DFT results

At the r2SCAN+rVV10 level, LaPtH4 (Immm) shows a volumetric mass density of 8.25 g/cc, a ΔE vs. competing phases of -14 meV atom⁻¹, a cohesive energy of the solid of 3.91 eV atom⁻¹ and an electronic DOS g(EF) of 0.29 per eV per atom.

According to HSE06 hybrid DFT, GaAsO4 (P-43n) has a mean atomic volume of 20.8 Å3/atom. In experiments on GaAsO4 (P3121), the volume is 13.63 Å³/atom (293 K, diffraction).

According to r2SCAN meta-GGA, Nb6AuPb (Pm-3) has a mean atomic volume of 18.4 Å3/atom.

According to r2SCAN meta-GGA, SrRhAs (P2_13, no. 198) has an electrical resistivity at 300 K of 51.0 micro-ohm cm.